Formula, Space group, Functional, Theoretical bandgap [eV], measured
cubic B4 Ca3 O12 Pd3, I-43d, r2SCAN+rVV10, 1.32, -
triclinic O26 Sc3 Y1 Zr10, P-1, r2SCAN+rVV10, 4.22, -
BaBe3O4, P-62c, r2SCAN meta-GGA, 4.80, -
orthorhombic Bi2 O1 S2, Cmcm, HSE06 hybrid DFT, 1.24, "Bi2 O1 S2 (P4/nmm): optical gap = 0.99 eV (from a Tauc plot that assumes a direct transition, at an unstated temperature, by diffuse reflectance, on a powder)"
Ga1 N1, -, DD-RSH-CAM with spin-orbit coupling, 3.62, band gap = 3.4 eV (bulk)
Na7O2(PO4), P213, r2SCAN meta-GGA, 2.62, -
orthorhombic S4 Si1 W1, Pca21, HSE06+D3, 2.45, -
triclinic B6 F24 Mg2 Tc1, P-1, HSE06 hybrid DFT, 4.57, -
monoclinic Ba4 Ga2 O7, P21/c, r2SCAN meta-GGA, 4.13, -
hexagonal GeH6C2P2O6, P63, HSE06 hybrid DFT, 6.72, -
hexagonal BN, -, HSE06+D3, 5.55, "band gap = 6.4 eV (hexagonal, approximate)"
hexagonal C1 N2 Sr1, P63/mmc, HSE06 hybrid DFT, 4.36, -